We ran HSE on rock-salt caesium fluoride and found that its stiffness matrix element C33 is 40.4 GPa, its stiffness matrix element C44 is 8.1 GPa and its stiffness matrix element C66 is 8.1 GPa. Experiment gives it a C44 of 7.58 GPa (rocksalt). We ran MS2 on rhombohedral calcium subnitride (R3̄m) and found that its stiffness matrix element C33 is 56.3 GPa, its stiffness matrix element C44 is 3.7 GPa and its stiffness matrix element C66 is 39.6 GPa. When tetragonal zircon BiVO4 (I41/amd) is calculated with rev-vdW-DF2, the stiffness matrix element C33 is 268 GPa, the stiffness matrix element C44 is 35.2 GPa and the stiffness matrix element C66 is 8.7 GPa. When fluorite-type strontium difluoride is calculated with SCAN, the stiffness matrix element C33 is 136 GPa, the stiffness matrix element C44 is 35.7 GPa and the stiffness matrix element C66 is 35.7 GPa. As measured, it has a C44 of 31.8 GPa (single crystal). We ran vdW-DF2 on jacobsite (manganous ferrite) and found that its stiffness matrix element C33 is 187 GPa, its stiffness matrix element C44 is 68.4 GPa and its stiffness matrix element C66 is 68.4 GPa. When tetragonal CeRu₂Si₂ (I4/mmm) is calculated with OFR2, the stiffness matrix element C33 is 230 GPa, the stiffness matrix element C44 is 74.1 GPa and the stiffness matrix element C66 is 121 GPa. When it is measured, the C33 is 121.5 GPa (tetragonal ThCr2Si2-type, 300 K, elastic constants reported in earlier work). We ran HSE06+D3 on Nb₂AlC MAX phase and found that its stiffness matrix element C33 is 350 GPa, its stiffness matrix element C44 is 174 GPa and its stiffness matrix element C66 is 116 GPa. We ran r2SCAN0 on cubic terbium(III) nitride (Fm3̄m) and found that its stiffness matrix element C33 is 360 GPa, its stiffness matrix element C44 is 134 GPa and its stiffness matrix element C66 is 134 GPa.